Task: estimate the r2SCAN+D4 result for AgBi4Te3 (space group R-3m).
Answer: volume 32.2 Å^3/atom

Task: estimate the DFT (r2SCAN) result for Be4HfN4 (space group P2/c).
Answer: volume 8.6 Å^3/atom

Q: What does DFT (r2SCAN) give for Li2IrO3 (space group C2/c)?
A: The volume is 8.8 Å^3/atom.

Q: What does r2SCAN+rVV10 give for cubic BaF2 (space group Fm-3m)?
A: The volume is 19.5 Å^3/atom.
As measured, it has a volume of 19.86 Å³/atom (diffraction).